r2SCAN+D3(BJ) run on C28H22O2S4 (No. 14), at 1.5 GPa finished: volume = 9.6 A^3/atom; vs expt.: C28H22O2S4 (P21/c) at ambient pressure: volume 10.96 Å³/atom (173 K, diffraction)
r2SCAN+rVV10 run on MgTiFe4 (No. 216), -0.5% uniaxial strain along [111] (remark: doubtful) finished: volume = 13.4 A^3/atom
HSE run on Na2SrSe2 (P-3m1), -2% biaxial strain in the (11-20) plane finished: strain perpendicular to the (11-20) plane = 1.451 %
SevenNet-l3i5 (machine-learned potential) run on TiNi4S4 (No. 121) finished: volume = 15.7 A^3/atom
PBEsol+DMFT run on Hf3Mn5Zn2 (No. 38) finished: largest long-lived d-shell local moment in the paramagnetic state = 1.595 μB, max. instantaneous d moment = 2.522 μB, quasi-particle mass in units of the bare band mass = 2.362
DFT-LDA run on MnPdSeS3 (No. 8), +0.8% uniaxial strain along [010] finished: maximum local spin moment = 2.652 μB
HSE06+D3 run on Hf2SnS5Se (No. 156), +1.5% biaxial strain in the (0001) plane finished: strain perpendicular to the (0001) plane = -0.726 %
r²SCAN run on Hf6Ga2C (P4/mmm) finished: spectral reflectance at 589 nm = 49.28 %, n(589 nm) = 3.793, n(193 nm) = 1.668, extinction coefficient k at 193 nm = 2.370
r2SCANh run on RuAuF6 (No. 163) finished: magnetic moment per atom = 0.38 μB/atom
GGA-PBEsol run on Sn4C2AsSe (P-6m2) finished: density of states N(E) averaged over approximately EF ± 0.2 eV = 0.270 states/eV per atom
GGA-PBEsol run on CdTiSi2O7 (C2) finished: 50th-percentile optical transition energy = 8.145 eV
GGA-PBEsol run on KGdSSe (No. 160) (remark: without LO-TO splitting) finished: ω_max(Γ) = 233 cm^-1
HSE06+D3 run on SiI3At (No. 31), at 2 GPa finished: cell parameter a = 8.236 Å, lattice parameter b = 6.951 Å, unit-cell parameter c = 6.668 Å, density = 5.384 g/cm³, mean nearest-neighbour (NN) spacing = 2.440 Å, minimum distance from Si to its nearest neighbors = 2.420 Å
HSE06+D3 run on CCl3F3Ge (No. 12) finished: minimum distance from F to its nearest neighbors = 1.341 Å, distance from fluorine to the furthest atom in its first coordination sphere = 1.345 Å
mBEEF run on Mn2Pt3Al (No. 99), on the lattice of Mn2Au3Al finished: density of states N(E) averaged over approximately EF ± 0.2 eV = 0.580 states/eV per atom, spin polarization P close to the Fermi level = -11.88 %, maximum local spin moment = 4.124 μB
GGA-PBEsol run on Si2CO6 (No. 5), +1% biaxial strain in the (001) plane finished: static relative permittivity = 5.6